Task: estimate the DFT-HSE06 result for AuBS2 [I-42d].
Answer: computed smallest direct gap 2.740 eV and hole mass (harmonic mean over directions) 0.655 m_e

Q: What does HISS give for W3Se2Te4 [P-6m2] (-0.8% uniaxial strain along [0001])?
A: The computed smallest direct gap is 0.575 eV.

Task: estimate the DFT-HSE06 result for Hg2MgSe4Zn [R3m] (+0.8% uniaxial strain along [0001]).
Answer: computed smallest direct gap 0.919 eV

Q: What does DFT-PBEsol give for C2HfSi [P63mc] (on the lattice of TiSiC2)?
A: The computed smallest direct gap is 0.813 eV.

Task: estimate the HISS result for BaSrCa2P2O [I4mm] (+1% uniaxial strain along [001]).
Answer: computed smallest direct gap 1.789 eV, energy relative to the unstrained cell 0.646 meV/atom and uniaxial stress, positive in tension 0.828 GPa

Q: What does HSE12s give for AlCNSi [P3m1] (+3% biaxial strain in the (11-20) plane, other dimensions held)?
A: The computed smallest direct gap is 4.739 eV.

Q: What does DFT-PBEsol give for AgNa2P [Cmcm]?
A: The computed smallest direct gap is 0.655 eV.

Task: estimate the evGW@r²SCAN result for RbSe [Immm] (on the lattice of KSe).
Answer: computed smallest direct gap 4.292 eV

Q: What does DFT-HSE06 give for MgPb3Se5Sn [R3m]?
A: The computed smallest direct gap is 0.596 eV and the hole mass (harmonic mean over directions) is 0.145 m_e.

Q: What does DFT-HSE06 give for alpha-MgH2 [P42/mnm] (at 1.5 GPa)?
A: The computed smallest direct gap is 5.951 eV.

Q: What does HISS+SOC give for Al3AsBi3In [Amm2] (remark: doubtful: the gap is so narrow that the bands may be crossed or inverted)?
A: The computed smallest direct gap is 0.123 eV.

Q: What does DD-r²SCANH give for Cl4Cs2I2Te [I4/m]?
A: The computed smallest direct gap is 3.378 eV.

Q: What does HSE06+D3(BJ) give for As2S3Sb2Se3 [R3m]?
A: The computed smallest direct gap is 0.697 eV and the hole mass (harmonic mean over directions) is 1.029 m_e.

Q: What does GW (G0W0@r²SCAN) give for CsInO8W2 [P-3m1]?
A: The computed smallest direct gap is 6.989 eV.

Measurements on unstrained GeSe (Pnma) find a smallest direct gap of 1.15 eV (single crystal, room-temperature absorption).
Q: What does r²SCAN+rVV10 give for alpha-germanium selenide [Pnma] (+1% uniaxial strain along [010], other dimensions held)?
A: The computed smallest direct gap is 1.127 eV.

Experimentally, In0.8Ga0.2Sb (alloy, F-43m) has a band gap of 0.23 eV (polycrystal, 300 K, electrical and optical).
Q: What does DFT-HSE06 give for ordered In0.8Ga0.2Sb [I-4]?
A: The computed smallest direct gap is 0.323 eV.

Task: estimate the DFT-HSE06 result for Ga3Ge2O14SbSr3 [P321] (+3% biaxial strain in the (0001) plane).
Answer: computed smallest direct gap 4.920 eV

Task: estimate the N12-SX result for AgKSe [P63/mmc].
Answer: computed smallest direct gap 0.969 eV

Experiment gives Ga0.75Al0.25As (alloy, F-43m) a band gap of 1.81 eV (film, 300 K, direct, reflectivity).
Q: What does DFT-HSE06 give for ordered Ga0.75Al0.25As [P3m1]?
A: The computed smallest direct gap is 1.488 eV.

Q: What does sX-LDA give for Al2S2Se [I41md] (on the lattice of Ga2S2Se)?
A: The computed smallest direct gap is 3.578 eV.

Task: estimate the DFT-r2SCAN result for AsB5P3Sb [R3m].
Answer: computed smallest direct gap 1.745 eV

Q: What does DFT-HSE06 give for H4PtSr [Immm]?
A: The computed smallest direct gap is 2.930 eV.

Q: What does r²SCAN+rVV10 give for copper(I) dicyanamide (CuC2N3) [Cmcm]?
A: The computed smallest direct gap is 2.401 eV.

Task: estimate the DFT-HSE06 result for barium aluminum tantalate (Ba2AlTaO6) [Fm-3m].
Answer: computed smallest direct gap 5.192 eV

Task: estimate the DFT-HSE06 result for Ca2LiNTe [P4/mmm].
Answer: computed smallest direct gap 1.339 eV

Task: estimate the PBE0@PBE result for As2CCa [R-3m].
Answer: computed smallest direct gap 1.964 eV

Experimentally, MgGeN2 (Pna21) has a band gap of 4.28 eV (film, optical transmittance).
Q: What does DFT-HSE06 give for magnesium germanium nitride (MgGeN2) [R-3m]?
A: The computed smallest direct gap is 4.254 eV.

Q: What does DFT-PBEsol give for BrF2Rb [P63/mmc] (+0.75% shear strain between [0001] and [1-100])?
A: The computed smallest direct gap is 2.849 eV.

Task: estimate the r²SCANh result for GeSi2 [P-3m1].
Answer: computed smallest direct gap 2.001 eV

Q: What does TASK give for Al4S4TeSe [Cm] (-3% biaxial strain in the (100) plane)?
A: The computed smallest direct gap is 2.153 eV.

When Cd0.5Zn0.5Se (alloy, F-43m) is measured, the band gap is 2.1 eV (experimental value quoted from Adachi's 2009 compilation).
Q: What does WC give for ordered Cd0.5Zn0.5Se [P63mc]?
A: The computed smallest direct gap is 0.515 eV.

Q: What does r²SCAN0 give for H4Lu2S2Sr [I4/mmm] (+0.5% uniaxial strain along [100])?
A: The computed smallest direct gap is 3.646 eV.